Calculated properties

[sX-LDA] Ga2Mg2S5 (P-3m1, no. 164), under biaxial strain of +1% in the (0001) plane: calculated band gap = 1.94 eV
[DFT-LDA] V5Nb (Cmmm, no. 65), under biaxial strain of -1.5% in the (001) plane: density of states within about 0.2 eV of the Fermi level = 1.711 states/eV per atom
[r²SCAN+D3(BJ)] C10H10O2S2 (C2/c, no. 15), under biaxial strain of +1.5% in the (010) plane: mean electron mass = 2.40 m_e
[GGA-PBEsol] KAsSeTe (R3m, no. 160): mean electron mass = 0.12 m_e
[PET-OMat-S (machine-learned potential)] elpasolite TbNaCs2Cl6: shear modulus (Hill average) = 10.62 GPa, Young's modulus (Hill average) = 26.72 GPa, elastic constant C11 = 34.96 GPa, elastic constant C12 = 10.09 GPa, elastic constant C44 = 9.56 GPa, Poisson's ratio (Hill average) = 0.258
[M06-SX] Cr2NbWN4 (P3m1): calculated band gap = 0.00 eV
[r²SCAN] LiZrCoSi (P42/mmc): density of states within about 0.4 eV of the Fermi level = 0.257 states/eV per atom, spin polarisation near the Fermi level = -24.12 %, largest spin moment on one atom = 0.911 μB, energy relative to the F-43m order = 207.1 meV/atom
[r²SCAN] Y4CNS2 (P2/m), -0.8% biaxial strain in the (001) plane: lattice constant a = 6.303 Å, lattice constant b = 3.643 Å, lattice constant c = 6.653 Å, density = 5.108 g/cm³, mean distance to the nearest neighbour = 2.559 Å, shortest distance from N to its first shell of neighbours = 2.489 Å
[HSEsol] ordered CdS0.25Te0.75 (R3m, no. 160): calculated band gap = 0.96 eV
[DD-r²SCANH] TaLi3O4 (Pmn2_1, no. 31): calculated band gap = 8.64 eV; vs expt.: TaLi3O4 (alloy, Fm-3m): band gap 4.65 eV
[RS-DDH] thoreaulite (SnTa2O6), 10 GPa: calculated smallest direct gap = 3.184 eV
[HSE06@PBE] Zn5PbTe6 (P3m1, no. 156): calculated smallest direct gap = 1.755 eV
[r²SCAN] Ni2PtTiSi4 (Pm, no. 6): density of states within about 0.2 eV of the Fermi level = 0.505 states/eV per atom
[r²SCAN] Hf2Zr6ON (P4/mmm), P4/mmm order with 67% unlike pairs: density of states within about 0.4 eV of the Fermi level = 0.753 states/eV per atom, energy relative to the Fm-3m order = 2.014 meV/atom
[r²SCAN+D3(BJ)] C2P2O6S2 (C2/c, no. 15), 6 GPa (remark: without LO-TO splitting): top optical phonon = 1607 cm-1
[r²SCAN] Mg2Pb5Se2Te5 (R3m, no. 160), under biaxial strain of +1.5% in the (0001) plane: energy relative to the unstrained cell = 2.992 meV/atom, mean in-plane stress, positive in tension = 1.034 GPa
[WC] Y3SiN (Pm-3m, no. 221): density of states within about 0.2 eV of the Fermi level = 0.545 states/eV per atom
[HSE] cubic antiperovskite Ca3GeO, 2 GPa: calculated smallest direct gap = 0.485 eV, median energy of the optical transitions = 3.211 eV; vs expt.: Ca3GeO (Imma): optical gap 0.8 eV (from a Tauc plot for a direct gap, at room temperature, by diffuse reflectance, on a pressed powder)
[GGA-PBEsol] Zr3Co2Ga3 (P-62m), +4.5% shear strain between [1-100] and [0001]: density of states within about 0.2 eV of the Fermi level = 0.574 states/eV per atom, energy relative to the unstrained cell = 9.375 meV/atom, shear stress = 4.050 GPa
[r²SCAN] Hf3Fe (Cmcm), +3% biaxial strain in the (001) plane, other dimensions held: mean distance to the nearest neighbour = 2.592 Å, shortest distance from Hf to its first shell of neighbours = 2.577 Å, longest distance from Hf to its first shell of neighbours = 2.637 Å
[r²SCAN] In3GaAl2Sb6 (Pmm2): volume = 32.1 Å³/atom
[GGA-PBEsol] AlB2-type CrB2 (P6/mmm), +0.5% uniaxial strain along [0001]: density of states within about 0.4 eV of the Fermi level = 0.687 states/eV per atom, largest spin moment on one atom = 1.141 μB, energy relative to the unstrained cell = 0.168 meV/atom, uniaxial stress, positive in tension = 1.717 GPa; vs expt.: CrB2 (P6/mmm): ordered moment 0.5 μB (for Cr, in a cycloidal order, by neutron scattering, on a very thin sample)
[PBEsol+DMFT] Fe2Sr3O4Cl2 (I4/mmm, no. 139): calculated band gap = 1.86 eV
[r²SCAN+rVV10] beta-KrF2 (remark: doubtful): mean electron mass = 1.09 m_e
[r²SCAN] ordered Cd0.5Zn0.5Se0.875Te0.125 (Pmm2, no. 25): energy of formation = -0.75 eV/atom
[HSE] TiSiC2 (R3m, no. 160), R3m ordering, 25% unlike pairs: calculated band gap = 1.74 eV
[HSE] ordered Mg0.5Zn0.5Te (Pmn2_1, no. 31): lattice constant a = 4.440 Å, lattice constant b = 8.939 Å, lattice constant c = 6.301 Å, density = 4.580 g/cm³, mean distance to the nearest neighbour = 2.692 Å, shortest distance from Zn to its first shell of neighbours = 2.664 Å
[GGA-PBEsol] GaCo3Fe2 (P-3m1, no. 164), under biaxial strain of +1% in the (0001) plane: lattice constant a = 4.013 Å, lattice constant c = 9.702 Å, density = 8.793 g/cm³, mean distance to the nearest neighbour = 2.406 Å, shortest distance from Co to its first shell of neighbours = 2.386 Å, longest distance from Co to its first shell of neighbours = 2.825 Å
[DD-r²SCANH] CH7Ga3O (P-1, no. 2): calculated band gap = 4.98 eV
[DFT-LDA] Ti3Si (Fm-3m, no. 225) (remark: doubtful: the smearing may have much effect on the result): density of states within about 0.2 eV of the Fermi level = 1.474 states/eV per atom, spin polarisation near the Fermi level = -12.61 %, largest spin moment on one atom = 0.456 μB
[rev-vdW-DF2] CaPS3 (R-3): volume = 23.5 Å³/atom
[rVV10] C16H4F6P2Se2 (P-1, no. 2): lowest optical phonon at the zone centre (negative if imaginary) = 30.65 cm⁻¹